Computed values

Formula; Symmetry; System; Functional; Result; experimental value
Γ-Fe4Zn9; -; -; r2SCAN meta-GGA; "shear modulus 52 GPa; Young's modulus 135 GPa"; -
YCu; Pm-3m; -; r²SCAN+rVV10; bulk modulus 78 GPa; bulk modulus = 70.1 GPa (single crystal, from measured single-crystal elastic constants)
Ba3C4N2; P2_1/c; temperature: 900, bands: hse06, carriers: electrons, doping: 19; AMSET without the carriers' screening of phonons (r²SCAN's bands fitted to HSE06's, with spin-orbit coupling); "Seebeck coefficient with 10¹⁹ electrons per cm³ at 900 K by AMSET -593 μV/K; peak power factor with electrons at 900 K by AMSET 4.3 μW/(cm K²); peak power factor with electrons at 900 K by AMSET along the best axis 6.0 μW/(cm K²); ratio of the best axis's peak power factor with electrons at 900 K by AMSET to the worst axis's at that doping 3.5; peak figure of merit with electrons at 900 K for an assumed lattice 0.34"; -
ZnGa2SnN4; I-42m; temperature: 300; r2SCAN meta-GGA; "lattice thermal conductivity in its best direction at 300 K by the Boltzmann equation in r2SCAN 76.56 W/(m K); mean lattice thermal conductivity with one isotope of each element at 300 K by the Boltzmann equation in r2SCAN 87.65 W/(m K); share of the heat-carrying phonons' scattering that is by four-phonon collisions at 300 K by the Boltzmann equation in r2SCAN 4.5 %; free path beyond which half of the heat is carried at 300 K by the Boltzmann equation in r2SCAN 267.9 nm; lattice thermal conductivity along a at 300 K by the Boltzmann equation in r2SCAN 76.56 W/(m K); lattice thermal conductivity along b at 300 K by the Boltzmann equation in r2SCAN 76.56 W/(m K)"; -